{"compound": "CaSnF6", "space_group": "Fm-3m", "method": "r2SCAN+rVV10", "volume [Å^3/atom]": 18.5}
{"compound": "LaCo3CuC", "space_group": "P6/mmm", "method": "DFT-r2SCAN", "volume [Å^3/atom]": 12.6}
{"compound": "Ca2Al7", "space_group": "R-3m", "method": "DFT-r2SCAN", "volume [Å^3/atom]": 20.1}
{"compound": "KSbO3-type La3Ir3O11", "method": "DFT-r2SCAN", "volume [Å^3/atom]": 12.6, "expt.": "volume 12.60 Å³/atom (diffraction)"}
{"compound": "Sc3ZnN", "space_group": "Imma", "method": "DFT-r2SCAN", "volume [Å^3/atom]": 16.7}
{"compound": "Gd3ScO6", "space_group": "Ia-3", "method": "DFT-r2SCAN", "volume [Å^3/atom]": 14.7}
{"compound": "Ni2HfSi", "space_group": "P63/mmc", "method": "DFT-r2SCAN", "volume [Å^3/atom]": 13.4}
{"compound": "MoPd8", "space_group": "I4/mmm", "method": "DFT-r2SCAN", "volume [Å^3/atom]": 14.9}
{"compound": "Na2PtSe2", "space_group": "Cmc21", "method": "HSE06+D3", "volume [Å^3/atom]": 20.8}
{"compound": "NaLiV2O6", "space_group": "C2/c", "method": "DFT-r2SCAN", "volume [Å^3/atom]": 12.5, "expt.": "volume 13.27 Å³/atom (diffraction)"}
{"compound": "Cu2CrTe3", "space_group": "C2/m", "method": "DFT-r2SCAN", "volume [Å^3/atom]": 23.5}
{"compound": "CuZn2AlSe4", "space_group": "Pmn21", "method": "DFT-r2SCAN", "volume [Å^3/atom]": 22.2}